With HSE06, we obtain for monoclinic Cu$_{2}$ZnSiO$_{4}$ (space group C2/m) a computed smallest direct gap of 3.120 eV.
With rVV10, we obtain for trigonal HfZrSe$_{3}$Te (space group P3m1) a volume of 27.2 Å³ per atom.
Calculations on hexagonal Hf-Ta compound HfTa$_{2}$ (space group P$\bar{6}$m2) (on the lattice of HfZr2) with rev-vdW-DF2 yield a density of states within about 0.2 eV of the Fermi level of 1.257 states/eV per atom and a mean Fermi velocity of 3.302 10⁵ m/s.
Calculations on tetragonal Mo-In compound Mo$_{3}$In (space group P4/mmm) with vdW-DF3-opt1 yield a formation energy of 0.27 eV per atom.
With r²SCAN, we obtain for V4AlSnC2 (space group P-6m2) (remark: without LO-TO splitting) a highest zone-center phonon frequency of 669 cm⁻¹.
With PBEsol, we obtain for PtS-type PtO (remark: doubtful: two programs disagree under PBEsol) a volume of 12.7 Å³ per atom. Experiment gives it a volume of 12.34 Å³/atom (diffraction).
Calculations on cubic Sr$_{4}$Ga$_{6}$O$_{12}$Te (space group I$\bar{4}$3m) (on the lattice of Sr4Al6O12Te) with HSE06 yield a mean distance to the nearest neighbour of 1.963 Å and a mean distance from the Ga site to its 4 nearest neighbours of 1.806 Å.
Calculations on rhombohedral Ca-Pd-Au compound Ca$_{2}$Pd$_{3}$Au (space group R$\bar{3}$m) with PBEsol yield a bulk modulus of 108 GPa.
With r²SCAN, we obtain for ZrTi4C5 (space group I4/m) a formation energy of -0.99 eV per atom.
With HSE06, we obtain for cubic Cr-Co-Al compound CrCo$_{2}$Al (space group Fm$\bar{3}$m) (+2% biaxial strain in the (001) plane, other dimensions held) a net magnetic moment of 1.35 μB per atom. In the lab, unstrained CrCo2Al (Fm-3m) shows a saturation moment per atom of 0.388 μB.
Calculations on Sn2AuI7 (space group P-1) with MACE-MPA-0+D3(BJ) (machine-learned potential) yield a formation energy of -0.65 eV per atom.
With r²SCAN+rVV10, we obtain for monoclinic Ge$_{3}$S$_{5}$Se (space group Cm) (+2% biaxial strain in the (001) plane) a longest distance from Se to its first shell of neighbours of 2.532 Å and a strain normal to the (001) plane of -1.394 %.
With PBEsol, we obtain for Ga3AlAs2Sb2 (space group P3m1) a bulk modulus of 59 GPa.
With r²SCAN-L, we obtain for BaMgPd2Al2 (space group P-3m1) a density of states within about 0.2 eV of the Fermi level of 0.581 states/eV per atom.
With N12, we obtain for monoclinic Hg$_{2}$Ge$_{2}$P$_{3}$As (space group C2) a formation energy of 0.03 eV per atom.
Calculations on K2SICl3Br2 (space group Fmm2) with r²SCAN+SOC (remark: doubtful: it includes the strain energy of another functional's geometry) yield a formation energy of -1.03 eV per atom.